{"compound": "fcc Cu", "method": "DFT (r2SCAN)", "bulk modulus B [GPa]": 164, "expt.": "bulk modulus 140 GPa (fcc)"}
{"compound": "InGaAl₂Sb₄", "space_group": "P4̄2m", "method": "DFT (PBE)", "bulk modulus B [GPa]": 45}
{"compound": "In₂GaAlO₆", "space_group": "P6̄m2", "method": "SevenNet-l3i5 (machine-learned potential)", "bulk modulus B [GPa]": 171}
{"compound": "Mn₂Ni₄TlGa", "space_group": "R3̄m", "method": "MACE-MPA-0 (machine-learned potential)", "bulk modulus B [GPa]": 127}
{"compound": "IrV₂RuO₆", "space_group": "R3", "method": "PET-OMat-S (machine-learned potential)", "bulk modulus B [GPa]": 208}
{"compound": "MnZrO₃", "space_group": "R3c", "method": "rigid-ion Morse (force field)", "remark": "not the ground state", "bulk modulus B [GPa]": 177}
{"compound": "CsCl-type RuGa", "method": "rev-vdW-DF2", "bulk modulus B [GPa]": 206}
{"compound": "W2CoNiSi2", "space_group": "R-3m", "method": "SevenNet-l3i5 (machine-learned potential)", "bulk modulus B [GPa]": 164}
{"compound": "HfMo2N3", "space_group": "C2/m", "method": "PET-MAD-S 1.6 (machine-learned potential)", "bulk modulus B [GPa]": 275}
{"compound": "Ni₃In₃Sn₂", "space_group": "Pm", "method": "PET-OMat-S (machine-learned potential)", "bulk modulus B [GPa]": 71}
{"compound": "PtPdHg₂", "space_group": "C2/m", "method": "PET-OMAD-S (machine-learned potential)", "bulk modulus B [GPa]": 141}
{"compound": "PbSi₄Ge₅", "space_group": "R3m", "method": "MACE-MPA-0 (machine-learned potential)", "bulk modulus B [GPa]": 68}
{"compound": "HfNF", "space_group": "F4̄3m", "method": "PBE+U", "bulk modulus B [GPa]": 240}
{"compound": "GaAl₂NP₂", "space_group": "Imm2", "method": "PET-OMAD-S (machine-learned potential)", "bulk modulus B [GPa]": 100}
{"compound": "ZrMoN₂", "space_group": "P6̄m2", "method": "PET-OMAD-S (machine-learned potential)", "bulk modulus B [GPa]": 233}
{"compound": "B2 FeCo", "method": "DFT-LDA", "bulk modulus B [GPa]": 247, "expt.": "bulk modulus 188 GPa (300 K)"}
{"compound": "SnSi2Ge3", "space_group": "Imm2", "method": "MACE-MPA-0 (machine-learned potential)", "bulk modulus B [GPa]": 64}
{"compound": "Pd", "space_group": "Fm3̄m", "method": "DFT (r2SCAN)", "bulk modulus B [GPa]": 185, "expt.": "bulk modulus 195 GPa (corrected for zero-point effects)"}
{"compound": "Hg₆SSe₅", "space_group": "R3", "method": "SevenNet-l3i5 (machine-learned potential)", "bulk modulus B [GPa]": 43}
{"compound": "InAlO₃", "space_group": "Pm3̄m", "method": "MACE-MPA-0 (machine-learned potential)", "bulk modulus B [GPa]": 146}
{"compound": "LiGaSTe", "space_group": "Aem2", "method": "PET-OMat-S (machine-learned potential)", "bulk modulus B [GPa]": 29}
{"compound": "PtTl2", "space_group": "I4/mcm", "method": "DFT (r2SCAN)", "bulk modulus B [GPa]": 75}
{"compound": "α-Sn", "method": "DFT (PBEsol)", "bulk modulus B [GPa]": 41, "expt.": "bulk modulus 42.6 GPa (α (diamond cubic))"}
{"compound": "HfMoN₂", "space_group": "P6̄m2", "method": "SevenNet-0 (machine-learned potential)", "bulk modulus B [GPa]": 272}